Computed values

Within EV93, AlSiTe (R-3m) is found to have a conduction-band effective mass of 0.47 m_0.
Within optB88-vdW, In2NY6 (Fm-3m) (remark: doubtful) is found to have an electronic DOS in a window of about ±0.4 eV centered on the Fermi energy of 0.738 states/eV per atom.
As measured, undoped B2BiFO4 (P32) has a band gap of 4.43 eV (powder, 295 K, UV-Vis diffuse reflectance). Within PBE0, a zinc-for-boron substitution (next to 1 F and 3 O) in B2BiFO4 (P3_2) (1 out of 6) is found to have a theoretical maximum bandgap in the neighbourhood of the Fermi energy of 3.264 eV, a theoretical highest occupied to lowest unoccupied eigenvalue gap of 2.542 eV, a net μ_spin per cell of 1 μ_B and a largest local spin magnetic moment μ_spin of 0.578 μ_B.
In the lab, GaTe (C2/m) shows a volume of 29.94 Å³/atom (diffraction). Within rVV10, gallium telluride (GaTe) (R-3m) is found to have a V/N of 31.7 Å³ per atom.
A copper-for-rhodium substitution in PdRh2 (I4/mmm) (1 out of 18) was studied in AM05, where its electronic DOS in a window of about ±0.4 eV centered on the Fermi energy equals 1.616 states/eV per atom.
Within HISS, the (010) surface of KNaO2Tl2 (Cm) (film 7.1 angstroms in thickness) is found to have a theoretical minimum direct energy gap of 2.401 eV.
Zn substituting for V in MgV2O6 (C2/m) (1 in 6) was studied in HSE06 (remark: doubtful: the run may have ended in a false, metastable or unconverged electronic or spin state), where its net μ_spin per cell equals 1 μ_B and its largest local spin magnetic moment μ_spin equals 1.238 μ_B.
Within r2SCAN+SOC, the (001) surface of Al8Cr (I4/mmm) (film 3.9 angstroms in thickness) is found to have a surface energy of 1.27 J m-2.
Within GW (G0W0@HSE06), a neutral tellurium antisite on the selenium site in Se2Te3Zn5 (Imm2) (30 atoms/cell) is found to have a theoretical maximum bandgap in the neighbourhood of the Fermi energy of 2.376 eV and a theoretical highest occupied to lowest unoccupied eigenvalue gap of 2.376 eV.
The (010) surface of BrHOSr (C2/m) (film 6.4 angstroms in thickness) was studied in PBEsol, where its theoretical minimum direct energy gap equals 4.043 eV.
A neutral Ge-on-W antisite (next to 3 Ge and 7 Si) in VW4Ge2Si8 (Fmm2) (45-atom cell, from the pure elements) was studied in r2SCAN, where its defect formation enthalpy ΔH_f equals 4.65 eV.
Within HISS, the (001) surface of manganese hexafluorotitanate (MnTiF6) (Fm-3m) (film 15.8 angstroms in thickness) is found to have an ionization energy of 9.33 eV.
Within PBEsol, the (100) surface of CoFe4Ni2Pd (I4mm) (film 9.0 angstroms in thickness) is found to have a surface energy of 2.60 J m-2.
Within PBEsol, a neutral Ag-on-Cr antisite in AgCrTiS4 (I212121) (28-atom cell) (remark: doubtful: the moment doesn't fit the electron count, so bands are partly filled on this k-mesh) is found to have a net μ_spin per cell of 8.347 μ_B and a largest local spin magnetic moment μ_spin of 2.638 μ_B.
Within PBEsol, Si substituting for Bi in Sc6MnBi2 (P-62m) (25% Si) is found to have an electronic DOS in a window of about ±0.4 eV centered on the Fermi energy of 0.822 states/eV per atom, a spin polarization P close to the Fermi level of -2.01 %, a net μ_spin per cell of 0.205 μ_B and a largest local spin magnetic moment μ_spin of 0.364 μ_B.
A substitutional palladium atom (site 1 of 2) in copper (Cu) (C2/m) (1 out of 27) was studied in MACE-MPA-0 (machine-learned potential), where its energy of substitution equals -0.35 eV.